Simulation summary

- MgCdZnHgTe4 in Pmm2: r2SCAN ΔE<sub>f</sub> -0.59 eV per atom
- Mg2Y3In in Cmmm: MACE-MPA-0 (machine-learned potential) minimum optical phonon frequency ω<sub>min</sub> at the Γ point (imaginary modes negative) 51.53 cm-1
- Hf<sub>2</sub>O<sub>7</sub>Ti<sub>2</sub> in C2/m, #12: MACE-MPA-0 (machine-learned potential) mean atomic volume 14.0 A^3/atom
- Ag2CuAsS4 in Fmm2: mTASK calculated bandgap 0.77 eV
- SrCaTe4 in P4/nbm, -0.8% uniaxial strain along [110]: r2SCAN strain energy 0.677 meV atom⁻¹, uniaxial stress σ (positive in tension) -0.782 GPa
- CoNi<sub>3</sub>V<sub>2</sub> in P4/mmm, #123: PET-OMat-S (machine-learned potential) elastic stiffness coefficient c<sub>44</sub> 122.4 GPa, ν<sub>VRH</sub> 0.320, longitudinal acoustic velocity (polycrystalline average) 6.106 km/s, aggregate shear-wave velocity V<sub>S</sub> 3.139 km/s, Debye temperature Θ<sub>D</sub> from the average sound velocity 463.5 K
- CoMoTi<sub>3</sub>V<sub>3</sub> in Fmmm, #69: r²SCAN+rVV10 N(E) within ~0.4 eV of E<sub>F</sub> 1.127 states/eV per atom, ΔE vs. R-3 order 11.06 meV atom⁻¹
- Ba<sub>3</sub>O<sub>6</sub>Se in R-3, #148: WC ΔE<sub>f</sub> -2.20 eV per atom
- CoGaGe in P4/nmm, #129: LDA (remark: doubtful) minimum optical phonon frequency ω<sub>min</sub> at the Γ point (imaginary modes negative) 112.3 cm-1
- Ge<sub>2</sub>Pb<sub>5</sub>Sn<sub>3</sub> in Imm2, #44: PBEsol N(E) within ~0.2 eV of E<sub>F</sub> 0.213 states/eV per atom
- Co<sub>2</sub>FeMnNi in Fmm2, #42, +2.4% biaxial strain in the (001) plane: PBEsol+DMFT calculated bandgap 0.00 eV
- C<sub>4</sub>GeSi<sub>5</sub> in Imm2, #44: LAK calculated bandgap 0.00 eV
- RhV in Pmma, #51: N12 mean atomic volume 13.3 A^3/atom; vs measured: RhV (P4/mmm): volume 13.58 Å³/atom (diffraction)
- BNi<sub>2</sub>Rh<sub>4</sub>Ti<sub>2</sub> in I4/mmm, #139, -1% uniaxial strain along [110]: PBEsol mean atomic volume 12.4 A^3/atom
- CdMg<sub>2</sub>S<sub>4</sub>Zn in P3m1, #156, P3m1 order with 10% unlike pairs: LDA calculated bandgap 1.61 eV
- HfNiSi<sub>3</sub> in Cmmm, #65: HSE06 ΔE<sub>f</sub> -0.58 eV per atom